First-principles data

We ran PET-MAD-S 1.6 (machine-learned potential) on hexagonal C₂SiZr [#186] and found that its shear modulus (Hill average) is 68.77 GPa, its Young's modulus (Hill average) is 180.0 GPa, its elastic constant C11 is 271.0 GPa, its elastic constant C12 is 81.32 GPa, its elastic constant C13 is 92.94 GPa and its elastic constant C33 is 347.8 GPa. When face-centered cubic Cu is calculated with GFN1-xTB (tight binding), the shear modulus (Hill average) is 20.13 GPa, the Young's modulus (Hill average) is 55.27 GPa, the elastic constant C11 is 89.14 GPa, the elastic constant C12 is 63.76 GPa and the elastic constant C44 is 27.44 GPa. As measured, it has a shear modulus of 48.3 GPa (293 K, 99.9% purity), a Young's modulus of 117 GPa (fcc), a C11 of 169 GPa (cubic, 298 K), a C12 of 121.4 GPa (A1, single crystal, 298 K, adiabatic) and a C44 of 75.6 GPa (single crystal, 300 K, ultrasonic pulse-echo). We ran PET-OMat-S (machine-learned potential) on monoclinic BaPb₇S₁₂Zn₄ [#6] and found that its shear modulus (Hill average) is 18.24 GPa and its Young's modulus (Hill average) is 45.31 GPa. When zinc-blende InN is calculated with SevenNet-l3i5 (machine-learned potential), the shear modulus (Hill average) is 46.25 GPa, the Young's modulus (Hill average) is 123.6 GPa, the energy relative to the wurtzite structure is 20.03 meV/atom, the Poisson's ratio (Hill average) is 0.336, the Vickers hardness (empirical estimate) is 6.983 GPa and the longitudinal speed of sound in a polycrystal is 5.327 km/s. As measured, InN (P63mc) has a Vickers hardness of 11.2 GPa. We ran MACE-MPA-0 (machine-learned potential) on tetragonal AgGaO₂ [#122] and found that its shear modulus (Hill average) is 13.17 GPa, its Young's modulus (Hill average) is 37.67 GPa, its elastic constant C11 is 110.9 GPa, its elastic constant C12 is 102.5 GPa, its elastic constant C13 is 77.54 GPa and its elastic constant C33 is 95.59 GPa. When tetragonal KO₂SSb [#99] is calculated with PET-OMat-S (machine-learned potential), the shear modulus (Hill average) is 30.76 GPa, the Young's modulus (Hill average) is 77.71 GPa, the elastic constant C11 is 118.4 GPa, the elastic constant C12 is 65.91 GPa, the elastic constant C13 is 29.58 GPa and the elastic constant C33 is 57.53 GPa. We ran PBEsol on Bi2O2Se [I4/mmm] and found that its shear modulus (Hill average) is 34.95 GPa, its Young's modulus (Hill average) is 92.52 GPa, its elastic constant C11 is 164.2 GPa, its elastic constant C12 is 78.68 GPa and its elastic constant C13 is 47.74 GPa. In the lab, it shows a Young's modulus of 59.9 GPa. When 2H-Te₂W [#194] is calculated with optB86b-vdW, the shear modulus (Hill average) is 33.30 GPa, the Young's modulus (Hill average) is 78.48 GPa, the elastic constant C11 is 135.6 GPa, the elastic constant C12 is 26.52 GPa and the elastic constant C13 is 11.82 GPa. Experimentally, Te2W (Pmn21) has a Young's modulus of 149.1 GPa (monolayer). We ran optB88-vdW on cubic BiGaO₃ and found that its shear modulus (Hill average) is 93.97 GPa, its Young's modulus (Hill average) is 238.5 GPa, its elastic constant C11 is 289.9 GPa, its elastic constant C12 is 113.0 GPa and its elastic constant C44 is 97.82 GPa. When tetragonal AlGa₂Sb₃ [#119] is calculated with PBE, the shear modulus (Hill average) is 29.16 GPa, the Young's modulus (Hill average) is 72.40 GPa, the elastic constant C11 is 90.31 GPa, the elastic constant C12 is 17.04 GPa and the elastic constant C13 is 32.89 GPa. When NbSiC2 [R3m] is calculated with PET-OMAD-S (machine-learned potential), the shear modulus (Hill average) is 77.64 GPa, the Young's modulus (Hill average) is 205.8 GPa, the elastic constant C11 is 330.4 GPa, the elastic constant C12 is 103.3 GPa, the elastic constant C13 is 133.6 GPa and the elastic constant C33 is 373.4 GPa. We ran PET-OMat-S (machine-learned potential) on trigonal HgPb₃STe₃ [#156] and found that its shear modulus (Hill average) is 3.85 GPa, its Young's modulus (Hill average) is 10.89 GPa, its elastic constant C11 is 40.56 GPa, its elastic constant C12 is 37.79 GPa, its elastic constant C13 is 13.46 GPa and its elastic constant C33 is 18.07 GPa. We ran PET-OMAD-S (machine-learned potential) on CuAl2 [Fm-3m] (on the lattice of AuAl2) and found that its shear modulus (Hill average) is 36.24 GPa, its Young's modulus (Hill average) is 86.24 GPa, its elastic constant C11 is 83.62 GPa, its elastic constant C12 is 27.68 GPa, its elastic constant C44 is 43.11 GPa and its Poisson's ratio (Hill average) is 0.190. In experiments on unstrained CuAl2 (I4/mcm), the shear modulus is 41.4 GPa (4.2 K, ultrasonic pulse-echo), the Young's modulus is 110 GPa and the Poisson's ratio is 0.34. When orthorhombic ordered Ba₀.₅Sr₀.₅ZrO₃ [#38] (input structure: Amm2 (No. 38)) is calculated with rigid-ion Morse (force field) (remark: doubtful), the shear modulus (Hill average) is 101.7 GPa, the Young's modulus (Hill average) is 256.8 GPa, the Poisson's ratio (Hill average) is 0.263, the longitudinal speed of sound in a polycrystal is 7.427 km/s, the transverse speed of sound in a polycrystal is 4.210 km/s and the elastic Debye temperature is 570.6 K. When Ga3P2As [Imm2] is calculated with PBE, the shear modulus (Hill average) is 47.43 GPa, the Young's modulus (Hill average) is 116.4 GPa, the Poisson's ratio (Hill average) is 0.227, the Vickers hardness (empirical estimate) is 7.161 GPa and the longitudinal speed of sound in a polycrystal is 5.523 km/s. We ran rigid-ion Morse (force field) on tetragonal Al₂CaO₆Ti [#123] and found that its shear modulus (Hill average) is 59.39 GPa, its Young's modulus (Hill average) is 161.8 GPa, its elastic constant C11 is 241.8 GPa, its elastic constant C12 is 204.2 GPa, its elastic constant C13 is 134.8 GPa and its elastic constant C33 is 330.1 GPa. We ran PET-OMat-S (machine-learned potential) on orthorhombic Fe₂Ni₃Pd₂Ru [#25] and found that its shear modulus (Hill average) is 83.23 GPa and its Young's modulus (Hill average) is 209.6 GPa. When In4P3Sb [R3m] is calculated with PBEsol, the shear modulus (Hill average) is 24.17 GPa, the Young's modulus (Hill average) is 63.68 GPa, the elastic constant C11 is 92.82 GPa, the elastic constant C12 is 46.38 GPa, the elastic constant C13 is 33.92 GPa and the elastic constant C33 is 108.8 GPa. We ran SevenNet-l3i5 (machine-learned potential) on tetragonal O₆Pb₂SnTi [#99] and found that its shear modulus (Hill average) is 47.34 GPa, its Young's modulus (Hill average) is 122.2 GPa and its energy relative to the Pmm2 structure is -5.25 meV/atom. We ran PET-OMAD-S+D3(BJ) (machine-learned potential) on trigonal ordered InTe₀.₅Se₀.₂₅S₀.₂₅ [#156] (P3m1 ordering, 12% unlike pairs) and found that its shear modulus (Hill average) is 14.05 GPa, its Young's modulus (Hill average) is 36.93 GPa, its elastic constant C11 is 58.62 GPa, its elastic constant C12 is 24.23 GPa, its elastic constant C13 is 20.62 GPa and its elastic constant C33 is 51.25 GPa. When tetragonal BaHfS₃ [#99] is calculated with PET-OMAD-S+D3(BJ) (machine-learned potential), the shear modulus (Hill average) is 47.94 GPa, the Young's modulus (Hill average) is 120.8 GPa, the elastic constant C11 is 185.3 GPa, the elastic constant C12 is 32.66 GPa, the elastic constant C13 is 32.92 GPa and the elastic constant C33 is 185.3 GPa. We ran PET-OMat-S (machine-learned potential) on cubic FeO₆SSr₂ [#225] and found that its shear modulus (Hill average) is 62.71 GPa, its Young's modulus (Hill average) is 163.1 GPa, its elastic constant C11 is 189.0 GPa, its elastic constant C12 is 109.5 GPa and its elastic constant C44 is 85.12 GPa. When Al [Fm-3m] is calculated with EAM (force field), the shear modulus (Hill average) is 25.65 GPa, the Young's modulus (Hill average) is 69.06 GPa, the elastic constant C11 is 104.6 GPa, the elastic constant C12 is 59.97 GPa, the elastic constant C44 is 28.16 GPa and the Poisson's ratio (Hill average) is 0.346. When it is measured, the shear modulus is 26.1 GPa (293 K), the Young's modulus is 70 GPa (thin rod), the C11 is 106.8 GPa (single crystal, 298 K, adiabatic), the C12 is 62 GPa (fcc), the C44 is 28.5 GPa (single crystal, 293 K, ultrasonic) and the Poisson's ratio is 0.33 (>99.5% pure). When monoclinic ordered Hf₀.₅Zr₀.₅Cl₂F₂ [#3] is calculated with PBE+D3(BJ), the shear modulus (Hill average) is 5.72 GPa and the Young's modulus (Hill average) is 14.43 GPa. We ran GFN1-xTB (tight binding) on InGaAlP3 [P3m1] and found that its shear modulus (Hill average) is 33.05 GPa, its Young's modulus (Hill average) is 85.86 GPa, its elastic constant C11 is 119.1 GPa, its elastic constant C12 is 48.60 GPa, its elastic constant C13 is 42.39 GPa and its elastic constant C33 is 135.7 GPa. When rhombohedral Al₃O₆Sc [#146] is calculated with PBEsol, the shear modulus (Hill average) is 120.0 GPa, the Young's modulus (Hill average) is 304.4 GPa, the elastic constant C11 is 411.6 GPa, the elastic constant C12 is 172.0 GPa and the elastic constant C13 is 115.9 GPa. When monoclinic Si₈VW₃ [#10] is calculated with PET-OMAD-S (machine-learned potential), the shear modulus (Hill average) is 161.6 GPa, the Young's modulus (Hill average) is 384.3 GPa, the Poisson's ratio (Hill average) is 0.189, the longitudinal speed of sound in a polycrystal is 6.965 km/s, the transverse speed of sound in a polycrystal is 4.313 km/s and the elastic Debye temperature is 599.5 K. When simple cubic Sb is calculated with SevenNet-l3i5 (machine-learned potential), the shear modulus (Hill average) is 18.98 GPa, the Young's modulus (Hill average) is 50.87 GPa, the elastic constant C11 is 107.4 GPa, the elastic constant C12 is 25.66 GPa, the elastic constant C44 is 10.71 GPa and the Poisson's ratio (Hill average) is 0.340. In the lab, Sb (R-3m) shows a shear modulus of 19.61 GPa (polycrystal, 298 K). In the lab, Sb (rhombohedral, R-3m) shows a Young's modulus of 78 GPa. In the lab, Sb (α-As type, R-3m) shows a Poisson's ratio of 0.25. We ran PBEsol on cubic HfO₃Sr [#221] and found that its shear modulus (Hill average) is 105.7 GPa, its Young's modulus (Hill average) is 264.1 GPa, its elastic constant C11 is 375.4 GPa, its elastic constant C12 is 76.32 GPa and its elastic constant C44 is 83.49 GPa. Measurements on HfO3Sr (orthorhombic perovskite, Pnma) find a shear modulus of 87.9 GPa (ceramic, 298 K, 91% dense, ultrasonic pulse-echo). Measurements on HfO3Sr (perovskite, Pnma) find a Young's modulus of 194 GPa. We ran SevenNet-l3i5+D3(BJ) (machine-learned potential) on orthorhombic CuGaSeTe [#24] and found that its shear modulus (Hill average) is 21.40 GPa and its Young's modulus (Hill average) is 57.66 GPa. When HfZrSn2O8 [C2/m] is calculated with MACE-MPA-0 (machine-learned potential), the shear modulus (Hill average) is 89.09 GPa and the Young's modulus (Hill average) is 230.3 GPa. When tetragonal AuCuIn₄ [#97] is calculated with MACE-MPA-0 (machine-learned potential), the shear modulus (Hill average) is 13.02 GPa, the Young's modulus (Hill average) is 36.44 GPa, the elastic constant C11 is 80.05 GPa, the elastic constant C12 is 49.93 GPa, the elastic constant C13 is 48.51 GPa and the elastic constant C33 is 89.91 GPa.